When CoAl3Ca4O10 in C2 is calculated with HSE, the calculated band gap E_g is 2.52 eV.

We ran r²SCAN on wurtzite CdTe in P63mc (+1.5% (11-20) biaxial strain, out-of-plane dimension fixed) and found that its calculated band gap E_g is 1.06 eV. In the lab, CdTe (P63mc) shows a band gap of 1.47 eV (film, UV-Vis absorption).

We ran GGA-PBEsol on Ir3ZrY2 in P-3m1 and found that its calculated band gap E_g is 0.00 eV.

When ordered MgS0.5Se0.5 in R-3m (P = 5 GPa) is calculated with HSE, the calculated band gap E_g is 2.99 eV.

We ran rVV10 on Kr in Pm-3n (P = 1.5 GPa) and found that its calculated band gap E_g is 6.47 eV. Experiment gives Kr (solid) at ambient pressure a band gap of 11.6 eV (direct).

We ran HSE on TiBaP2O8 in P-3m1 and found that its calculated band gap E_g is 4.14 eV. Measurements on TiBaP2O8 (phase not stated) find a band gap of 3.8 eV (298 K).

We ran PBEsol+D3(BJ) on Ca4Se2BrCl3 in Cm and found that its calculated band gap E_g is 3.18 eV.

We ran r²SCAN on NbV3N4 in Pmm2 and found that its calculated band gap E_g is 0.00 eV.

When MgCdBaTe3 in Cmcm is calculated with HSE, the calculated band gap E_g is 1.64 eV.

We ran r²SCAN+D3(BJ)-ATM on Cu3Hg2S3Te2 in R3m and found that its calculated band gap E_g is 0.00 eV.

We ran rMS-RPBEl on NiAs-type TiAs in P63/mmc (+1.5% [11-20]/[1-100] shear strain) and found that its calculated band gap E_g is 0.00 eV.

We ran HSE on MoNb2AlC2 in P3m1 and found that its calculated band gap E_g is 0.00 eV.

We ran GFN1-xTB (tight binding) on TiS in P-6m2 and found that its calculated band gap E_g is 0.00 eV.

We ran HSE on stannite SnZnCu2S4 and found that its calculated band gap E_g is 1.16 eV.

When Mg3Hf2ZrPd6 in Immm is calculated with r²SCAN+SOC, the calculated band gap E_g is 0.00 eV.

We ran HSE06+D3 on gamma-InSe (uniaxial strain ∥ [1-100]: -3%, transverse dimensions constant) and found that its calculated band gap E_g is 1.47 eV. Experiment gives unstrained InSe (γ, R3m) a band gap of 1.26 eV (single crystal, 300 K, direct).

When δ′-NbN (+1.6% [0001] uniaxial strain) is calculated with HSE, the calculated band gap E_g is 0.00 eV. In experiments on unstrained NbN (phase not stated), the band gap is 0 eV (a metal, no gap).

We ran HSE on AlIrTa in I4mm and found that its calculated band gap E_g is 0.00 eV.

We ran DFT-LDA on NiC2N2SeS in Cm (uniaxial strain ∥ [010]: +3%, transverse dimensions constant) (remark: doubtful: the gap is so narrow that the bands may be crossed or inverted) and found that its calculated band gap E_g is 0.08 eV.

When ZrSc3O in Pm-3m is calculated with HSE12, the calculated band gap E_g is 0.00 eV.

We ran HSE on BaTeO3 in P21/m and found that its calculated band gap E_g is 3.87 eV. In the lab, BaTeO3 (P21/m) shows a band gap of 3.7 eV (powder, diffuse reflectance).

When InLiRbCsH6 in P3m1 (biaxial ε_∥ = -0.8%, (0001) plane) is calculated with HSE, the calculated band gap E_g is 2.63 eV.

We ran HSEsol on ordered BaIn0.5Ga1.5 in Cm and found that its calculated band gap E_g is 0.00 eV.

When Ga4PAsSb2 in Pmm2 (+1.5% uniaxial strain along [010]) is calculated with B3PW91, the calculated band gap E_g is 1.01 eV.